Computed values

We ran DFT-r2SCAN on zinc-blende magnesium oxide and found that its cell volume per atom is 12 Å^3/atom. In experiments on MgO (Fm-3m), the volume is 9.34 Å³/atom (300 K, diffraction).
We ran SevenNet-l3i5 (machine-learned potential) on LiSbO3 (space group R-3) and found that its cell volume per atom is 12 Å^3/atom. Experiment gives LiSbO3 (Pnna) a volume of 10.78 Å³/atom (diffraction).
When Ta2NbSi6 (space group C222) is calculated with PET-MAD-S 1.6 (machine-learned potential), the cell volume per atom is 14 Å^3/atom.
When NiCoS2 (space group P-3m1) is calculated with MACE-MPA-0 (machine-learned potential), the cell volume per atom is 13 Å^3/atom.
When the Ti-Ta-Ru compound TiTa₂Ru₃ (space group P4/mmm, #123) is calculated with PET-OMat-S (machine-learned potential), the cell volume per atom is 16 Å^3/atom.
We ran SevenNet-l3i5 (machine-learned potential) on AgCuO4 (space group Imma) (remark: doubtful: it relaxed to a cell whose proportions differ from the given one's by over 8%) and found that its cell volume per atom is 14 Å^3/atom.
We ran SevenNet-0 (machine-learned potential) on GeZnSnO₄ (space group Imma, #74) and found that its cell volume per atom is 13 Å^3/atom.
We ran WC on KMg₂Zn₂AsO₃ (space group Amm2, #38) and found that its cell volume per atom is 17 Å^3/atom.